First-principles data

We ran optB88-vdW on TiW2Al5 (P4/mmm, tetragonal) (remark: doubtful: it includes the strain energy of another functional's geometry) and found that its formation energy is -0.15 eV/atom.
We ran evGW0@r2SCAN on CaSbAsO6 (P312, trigonal) and found that its calculated band gap is 6.05 eV.
We ran RPA@r2SCAN on CO2 (P4_2/mnm, tetragonal) (started as P41212) and found that its energy relative to the P42/mnm structure is 0.94 meV/atom.
We ran HSE06 hybrid DFT on Y3Lu3Zn2N2 (R-3m, rhombohedral) and found that its volume is 20.9 Å³/atom.
We ran r2SCAN meta-GGA on Cr2Mn3Al (P4/mmm, tetragonal) (-0.75% biaxial strain in the (100) plane) and found that its lattice constant c is 8.460 Å, its density is 7.392 g/cm³, its mean distance to the nearest neighbour is 2.388 Å, its shortest distance from Mn to its first shell of neighbours is 2.342 Å, its longest distance from Mn to its first shell of neighbours is 2.820 Å and its strain normal to the (100) plane is 0.467 %.
We ran GGA-PBEsol on Ti4InPbN2 (P-6m2) (-1.2% biaxial strain in the (0001) plane) and found that its density of states within about 0.2 eV of the Fermi level is 0.687 states/eV per atom, its energy relative to the unstrained cell is 4.109 meV/atom and its mean in-plane stress, positive in tension is -3.153 GPa.
We ran DD-RSH-CAM on NaBiS2 (R3m) and found that its calculated band gap is 2.00 eV. Experimentally, NaBiS2 (alloy, Fm-3m) has a band gap of 1.4 eV (nanostructure, optical absorption).
We ran GGA-PBEsol on PdSn3 (Pmmn, orthorhombic) and found that its volume is 22.7 Å³/atom. As measured, PdSn3 (Cmce) has a volume of 22.60 Å³/atom (diffraction).
When Ca4RuO6 (R-3c) (-1.6% uniaxial strain along [0001]) is calculated with r2SCAN meta-GGA, the largest spin moment on one atom is 1.488 μB, the energy relative to the unstrained cell is 2.510 meV/atom and the uniaxial stress, positive in tension is -3.960 GPa.
When ordered Ti0.8Zr0.2Se2 (P-3m1, trigonal) is calculated with GFN1-xTB (tight binding), the density of states within about 0.4 eV of the Fermi level is 1.690 states/eV per atom.
When YCuPbS3 (P2_1/m, monoclinic) is calculated with SG4, the formation energy is -1.12 eV/atom.
When BiPSe3 (P2_1/m, monoclinic) (on the lattice of BiAsSe3) is calculated with r2SCAN meta-GGA (remark: doubtful), the hole mass (harmonic mean over directions) is 0.411 m_e.